{"formula": "trigonal H₂Cd₂O₃", "sg": "P3̄m1, no. 164", "case": "free-standing 2D crystal, 1 layer", "xc": "rVV10", "calculated lowest direct bandgap [eV]": 0.883}
{"formula": "tetragonal LuCu₂Si₂ (100) surface", "sg": "I4/mmm, no. 139", "case": "5.8 Å film", "xc": "r²SCAN+SOC", "remark": "doubtful", "D(E) averaged from about 0.2 eV below to about 0.2 eV above EF [states/eV per atom]": 0.432}
{"formula": "orthorhombic In₂Ga₃As₂Sb₃", "sg": "Imm2, no. 44", "xc": "GGA-PBEsol", "heat of formation [eV/atom]": -0.13}
{"formula": "Ca2V2O7", "sg": "C2/m", "case": "(110) surface, 16.7 Å film", "xc": "HSE", "calculated E_gap [eV]": 4.90, "expt.": "bulk Ca2V2O7 (P-1): band gap 2.67 eV (powder, UV-visible absorption edge)"}